{"formula": "rhombohedral LiAgF3", "sg": "R3c, rhombohedral", "xc": "DFT (PBE)", "cell length a [Å]": 5.448, "c [Å]": 15.41, "density [g/cc]": 4.320, "mean distance to the closest neighbouring atom [Å]": 1.954}
{"formula": "rock-salt cesium fluoride", "xc": "DFT (r2SCAN)", "vL (polycrystal) [km/s]": 2.933, "transverse acoustic velocity vT in polycrystalline form [km/s]": 1.506, "θD^el [K]": 166.9, "lab value": "Debye temperature 245 K"}
{"formula": "orthorhombic Th2ZnN3", "sg": "Immm, orthorhombic", "xc": "DFT (PBEsol)", "E_f [eV per atom]": -1.33}
{"formula": "tetragonal TaCrN2", "sg": "P4/mmm, tetragonal", "xc": "DFT (LDA)", "mean density of states in a window of roughly ±0.2 eV centred on EF [states/eV per atom]": 0.470, "spin polarization ratio near the Fermi energy [%]": 3.06, "largest local magnetic moment (spin contribution) [μ_B]": 2.247}
{"formula": "tetragonal Ag2PdBr4", "sg": "P4/mmm, tetragonal", "xc": "RPBE", "E_f [eV per atom]": -0.26}
{"formula": "rhombohedral ScAl3O6", "sg": "R3, rhombohedral", "xc": "MACE-MPA-0+D3(BJ) (machine-learned potential)", "arithmetic mean of the Voigt and Reuss shear moduli [GPa]": 116.7, "Young's modulus E in the Hill approximation [GPa]": 295.9, "elastic modulus C11 [GPa]": 406.2, "elastic modulus C12 [GPa]": 165.6, "elastic modulus C13 [GPa]": 114.0, "elastic modulus C33 [GPa]": 330.1}
{"formula": "2H delafossite silver aluminum oxide", "case": "(0001) in-plane biaxial strain of +1.5%, no out-of-plane cell relaxation", "xc": "PBEsol+D3(BJ)", "average electron effective mass [m₀]": 0.49}
{"formula": "tetragonal KFe2BiAs", "sg": "I4mm, tetragonal", "xc": "MACE-MPA-0 (machine-learned potential)", "volume per atom [A^3/atom]": 22.6}
{"formula": "δ-niobium mononitride", "xc": "RPBE", "mean density of states in a window of roughly ±0.2 eV centred on EF [states/eV per atom]": 0.462, "mean carrier speed at the Fermi energy [10⁵ m/s]": 8.530}
{"formula": "monoclinic LiCrS2", "sg": "C2/m, monoclinic", "case": "uniaxially strained by -0.5% along [001]", "xc": "DFT (PBEsol)", "cell length a [Å]": 5.825, "lattice constant b [Å]": 3.445, "c [Å]": 5.928, "density [g/cc]": 3.436, "mean distance to the closest neighbouring atom [Å]": 2.416, "shortest Li–X distance (X in the first shell) [Å]": 2.533, "lab value": "unstrained LiCrS2 (ordered NiAs type, P-3m1): density 3.26 g/cm³ (X-ray density, X-ray diffraction)"}
{"formula": "tetragonal cupric iodide", "sg": "P4/mmm, tetragonal", "xc": "PBE+D3(BJ)", "cell length a [Å]": 5.187, "density [g/cc]": 4.698, "mean distance to the closest neighbouring atom [Å]": 2.593}
{"formula": "trigonal ScInAlN3", "sg": "P3m1, trigonal", "case": "(0001) in-plane biaxial strain of +1%", "xc": "DFT (PBEsol)", "total energy per atom referenced to zero strain [meV atom⁻¹]": 3.070, "average in-plane stress (tensile positive) [GPa]": 4.746}
{"formula": "InGaSb2", "sg": "P3m1", "xc": "DFT (PBE)", "remark": "doubtful", "elastic modulus C44 [GPa]": 17.99, "VRH Poisson's ratio": 0.288, "hardness (Vickers, empirical estimate) [GPa]": 2.959, "vL (polycrystal) [km/s]": 3.511, "transverse acoustic velocity vT in polycrystalline form [km/s]": 1.916, "θD^el [K]": 197.8}
{"formula": "zinc-blende mercuric selenide", "xc": "DFT (PBE)", "arithmetic mean of the Voigt and Reuss shear moduli [GPa]": 13.79, "Young's modulus E in the Hill approximation [GPa]": 37.37, "elastic modulus C11 [GPa]": 52.88, "elastic modulus C12 [GPa]": 38.21, "elastic modulus C44 [GPa]": 21.00, "VRH Poisson's ratio": 0.355, "lab value": "shear modulus 14.8 GPa (isotropic average of measured elastic constants), C11 69 GPa (0 K, 10 MHz ultrasonic pulse-echo), C12 44 GPa (cubic), C44 22.01 GPa (300 K, 10 MHz ultrasonic pulse-echo), Poisson's ratio 0.361 (isotropic average of measured elastic constants)"}
{"formula": "orthorhombic ordered AgLiCl1.5Br0.5", "sg": "Pmm2, orthorhombic", "xc": "DFT (PBE)", "volume per atom [A^3/atom]": 20.8}
{"formula": "CrTi6C4Al", "sg": "P-6m2", "case": "-0.5% biaxial strain in the (0001) plane", "xc": "DFT (PBE)", "out-of-plane strain normal to (0001) [%]": 0.297}
{"formula": "orthorhombic lead metastannate", "sg": "Amm2, orthorhombic", "xc": "DFT (PBEsol)", "cell length a [Å]": 4.069, "lattice constant b [Å]": 5.781, "c [Å]": 5.830, "density [g/cc]": 9.056, "mean distance to the closest neighbouring atom [Å]": 2.098, "lab value": "PbSnO3 (phase not stated): density 8.1 g/cm³"}
{"formula": "monoclinic PtPd2NiSi4", "sg": "Pm, monoclinic", "case": "(001) in-plane biaxial strain of -1.6%", "xc": "PW91", "volume per atom [A^3/atom]": 14.4}
{"formula": "orthorhombic EuNi2PbSn3", "sg": "Pnma, orthorhombic", "xc": "PBE+U", "E_f [eV per atom]": -0.27}
{"formula": "rhombohedral NbVC2", "sg": "R3m, rhombohedral", "xc": "DFT (PBEsol)", "mean density of states in a window of roughly ±0.2 eV centred on EF [states/eV per atom]": 0.584, "mean carrier speed at the Fermi energy [10⁵ m/s]": 3.223, "direction-averaged ωp [eV]": 4.125, "basal-plane Drude plasma energy ħω_p [eV]": 4.345, "Drude ħω_p (c-axis component) [eV]": 3.643, "direction-averaged ρλ [10⁻¹⁶ Ω m²]": 10.90}
{"formula": "Sn3Se5Te", "case": "sheet", "xc": "DFT (r2SCAN)", "mean distance to the closest neighbouring atom [Å]": 2.737, "out-of-plane distance between the outermost atoms [Å]": 3.430, "cell length a [Å]": 3.892, "lattice constant b [Å]": 20.15, "mean Sn-site bond distance (CN = 6) [Å]": 2.758}
{"formula": "MnZn3", "sg": "P4/mmm", "xc": "RPBE", "mean density of states in a window of roughly ±0.4 eV centred on EF [states/eV per atom]": 0.423, "largest local magnetic moment (spin contribution) [μ_B]": 2.917, "lab value": "MnZn3 (α): ordered moment 2.5 μB (for Mn, neutron diffraction)"}
{"formula": "monoclinic Si4C", "sg": "Cm, monoclinic", "case": "(0001) in-plane biaxial strain of +1%, no out-of-plane cell relaxation", "xc": "Tersoff (force field)", "total energy per atom referenced to zero strain [meV atom⁻¹]": 2.683, "average in-plane stress (tensile positive) [GPa]": 2.665}
{"formula": "La12Co6In", "sg": "Im-3", "xc": "DFT (PBE)", "net magnetic moment μ [μ_B/atom]": 0.00}